First-principles data

0.5 µm of AlGa2InAs4, doped to 1e15 cm⁻³ | PBE phonon scattering with HSE06-matched bands in an energy-diffusion equation | electron v$_d$ at breakdown: 0.458 10⁷ cm/s
CoSn$_2$Tb [Cmcm] | r²SCAN | E$_f$: -0.37 eV per atom
Pt/Rh/Ru(0001) (ε = −0.3%) | RPBE with the computational hydrogen electrode | η$_{ORR}$: 0.533 V | hydrogen evolution overpotential: 0.13 V
layered LiNbO$_2$ | r²SCAN | average volume per atom: 9.5 Å³/atom [experiment: volume 9.66 Å³/atom (diffraction)]
AlGeHSr [R$\bar{3}$m], (10$\bar{1}$4) surface plane | r2SCAN+rVV10 | E$_{surf}$: 0.63 J m-2
Si: the Si(001) surface with 1 B, 2 Cl and 3 Si added, structure dccd82 | PBEsol | net change in energy since the start: -0.14 eV
ordered AlSe$_{0.5}$S$_{0.5}$ [P2/m], (001) surface plane | r2SCAN+rVV10 | ionisation energy I at the semilocal level: 5.66 eV | E$_{vac}$ − E$_{CBM}$ (semilocal DFT): 4.15 eV
Cs$_4$LiO$_4$Si [P$\bar{1}$] | GGA-PBE | average volume per atom: 40.9 Å³/atom